{"compound": "Li₂(OH)I", "space_group": "Pnma", "method": "DFT (r2SCAN)", "static relative permittivity": 4.8}
{"compound": "Ni₄Ta₂O₉", "space_group": "P-3c1", "method": "r2SCAN+U and HSE06", "static relative permittivity": 13.3}
{"compound": "CaN", "space_group": "C2/m", "method": "r2SCAN and HSE06", "static relative permittivity": 12.5}
{"compound": "NaI₃O₈", "space_group": "P-4", "method": "DFT (r2SCAN)", "static relative permittivity": 14.1}
{"compound": "sodium thiosulfate", "space_group": "P2₁/c", "method": "DFT (r2SCAN)", "static relative permittivity": 5.9}
{"compound": "Sr₃Fe₂(SeO₃)₆", "space_group": "R-3c", "method": "r2SCAN+U and HSE06", "static relative permittivity": 8.7}
{"compound": "SrAu2GeS4", "space_group": "I222", "method": "r2SCAN and r2SCAN+rVV10", "static relative permittivity": 14.2}
{"compound": "BaAu₂GeSe₄", "space_group": "I222", "method": "r2SCAN and r2SCAN+rVV10", "static relative permittivity": 13.0}
{"compound": "cadmium tetraphosphide", "space_group": "P2₁/c", "method": "DFT (r2SCAN)", "static relative permittivity": 22.0}
{"compound": "ZnNiMnO4", "space_group": "P4122", "method": "r2SCAN+U and HSE06", "static relative permittivity": 10.9}
{"compound": "CaMg6VO8", "space_group": "P4/mmm", "method": "r2SCAN+U and HSE06", "static relative permittivity": 12.1}
{"compound": "Ag₂Ti₄O₉", "space_group": "C2/m", "method": "DFT (r2SCAN)", "static relative permittivity": 19.3}
{"compound": "LiFeSi₂O₆", "space_group": "C2/c", "method": "r2SCAN+U and HSE06", "static relative permittivity": 9.4}
{"compound": "Ba₄TiSb₄", "space_group": "P4₂/nmc", "method": "r2SCAN and r2SCAN+rVV10", "static relative permittivity": 16.8}
{"compound": "Ag₂PdO₂", "space_group": "Immm", "method": "DFT (r2SCAN)", "static relative permittivity": 22.7}
{"compound": "Ge(SO₃)₂", "space_group": "P2₁/c", "method": "DFT (r2SCAN)", "static relative permittivity": 7.1}
{"compound": "Cs₃PdH₅", "space_group": "P4/mbm", "method": "DFT (r2SCAN)", "static relative permittivity": 10.0}
{"compound": "AgMgInSe3", "space_group": "Cm", "method": "r2SCAN and r2SCAN+rVV10", "static relative permittivity": 9.1}
{"compound": "La₂Ti₂SiO₉", "space_group": "C2/m", "measured": "static permittivity 28 (powder, microwave dielectric measurement at 5 GHz)", "method": "DFT (r2SCAN)", "static relative permittivity": 31.9}
{"compound": "Co3Cr4(PO4)6", "space_group": "P-1", "method": "r2SCAN+U and HSE06", "static relative permittivity": 7.6}
{"compound": "Be₃Mn₄Ge₃O₁₂Se", "space_group": "P-43n", "method": "r2SCAN+U and HSE06", "static relative permittivity": 7.0}
{"compound": "aluminate sodalite Sr₄Al₆O₁₂Se", "method": "DFT (r2SCAN)", "static relative permittivity": 9.1}
{"compound": "Ba₃Al₂N₄", "space_group": "Pnna", "method": "DFT (r2SCAN)", "static relative permittivity": 28.7}
{"compound": "BaMg₂(BO₃)₂", "space_group": "P-1", "method": "DFT (r2SCAN)", "static relative permittivity": 8.7}
{"compound": "MnSnS4", "space_group": "P2/m", "method": "r2SCAN+rVV10 and PBEsol+U", "static relative permittivity": 21.1}
{"compound": "sodium orthotitanate", "space_group": "P-1", "method": "DFT (r2SCAN)", "static relative permittivity": 6.3}
{"compound": "Ca2ZnSbAs", "space_group": "P21/m", "method": "r2SCAN and r2SCAN+rVV10", "static relative permittivity": 16.7}
{"compound": "ordered Bi₂Te₂.₅S₀.₅", "space_group": "Cm", "method": "r2SCAN and r2SCAN+rVV10", "static relative permittivity": 82.2}
{"compound": "Hg₂Zn₂OF₆", "space_group": "Fd-3m", "method": "DFT (r2SCAN)", "static relative permittivity": 10.5}
{"compound": "NaFe(SeO4)2", "space_group": "C2/m", "method": "r2SCAN+U and HSE06", "static relative permittivity": 9.2}
{"compound": "Ba5Ga4Te4S7", "space_group": "Imm2", "method": "r2SCAN and r2SCAN+rVV10", "static relative permittivity": 12.1}
{"compound": "MgGa₂Te₄", "space_group": "I-42m", "method": "r2SCAN and r2SCAN+rVV10", "static relative permittivity": 10.6}